DFT results

When Mg2O8Sb2Sr [R-3] (+2.25% isotropic strain within the (0001) plane) is calculated with DFT (PBEsol), the cell volume per atom is 13.5 Å³ per atom. When rock-salt InAs [Fm-3m] (at 1 GPa) is calculated with HSE06 hybrid DFT, the cell volume per atom is 22.5 Å³ per atom. Measurements on InAs (F-43m) at ambient pressure find a volume of 27.79 Å³/atom (diffraction). When GeIr2Si [P4/nmm] is calculated with DFT (PBEsol), the cell volume per atom is 14.3 Å³ per atom. When hafnium iron platinum antimonide (Hf2FePtSb2) [I-42d] (-2.4% isotropic strain within the (001) plane) is calculated with r2SCAN meta-GGA, the CBM effective mass is 1.91 m_e. We ran r2SCAN meta-GGA on CaMgCoGa2 intermetallic [P4/mmm] and found that its calculated bandgap is 0.00 eV. We ran r2SCAN meta-GGA on SrCuSb [P63/mmc] (on the lattice of CaCuSb) and found that its avg. NN distance rNN is 2.805 Å and its mean distance between the strontium site and the 12 closest atoms is 3.290 Å. When Al3Te2Se2 [C2/m] is calculated with DFT (PBEsol), the N(E) within ~0.2 eV of EF is 0.218 states/eV per atom, the Voigt–Reuss–Hill shear modulus is 30.49 GPa, the aggregate Young's modulus Y (VRH) is 76.70 GPa, the Poisson's ratio (Hill) is 0.258, the polycrystalline longitudinal elastic wave velocity vl is 4.277 km s⁻¹ and the vt (polycrystal) is 2.443 km s⁻¹. When cinnabar-type HgSe [P3221] is calculated with rev-vdW-DF2 (remark: without LO-TO splitting), the highest-frequency Γ mode without LO–TO splitting is 204 1/cm. Measurements on HgSe (F-43m) find a highest zone-centre phonon of 132 cm⁻¹ (far-infrared reflectivity). When BaLaS2H [P4/nmm] is calculated with r2SCAN meta-GGA, the theoretical density is 4.373 g/cm3, the avg. NN distance rNN is 2.696 Å, the lattice constant a is 4.232 Å and the mean distance between the hydrogen site and the 4 closest atoms is 2.638 Å. We ran DFT (PBEsol) on europium bismuth antimonide (Eu2BiSb2) [Immm] (at 1 GPa) and found that its maximum first-shell bond length around europium is 3.337 Å and its ΔV/V0 is -1.955 %. We ran MACE-MPA-0 (machine-learned potential) on Ba2Ir2Al7Tl intermetallic [P2/m] and found that its lowest ω_opt(Γ) (< 0 if imaginary) is 24.23 1/cm. We ran PBEsol+SOC on titanium indium chloride (TiInCl6) [R-3] and found that its N(E) within ~0.2 eV of EF is 0.343 states/eV per atom. We ran DFT (PBEsol) on mercury zinc selenide (Hg2Zn3Se5) [R3m] and found that its formation energy from the elements is -0.45 eV per atom. When Be2Hg2SeTe3 [P3m1] (+1.6% isotropic strain within the (10-10) plane) is calculated with DFT (PBEsol), the strain energy is 3.895 meV atom⁻¹ and the half-trace of the in-plane stress tensor (compression negative) is 1.483 GPa. We ran r2SCAN meta-GGA on VCo3 intermetallic [P63/mmc] (-3% isotropic strain within the (0001) plane) (remark: doubtful: the average over energy may be far from the value at the Fermi level itself, and can even change the other way) and found that its N(E) within ~0.4 eV of EF is 0.777 states/eV per atom. We ran PET-MAD-S 1.6 (machine-learned potential) on Al3As2GaN2 [Cm] and found that its cell volume per atom is 15.8 Å³ per atom.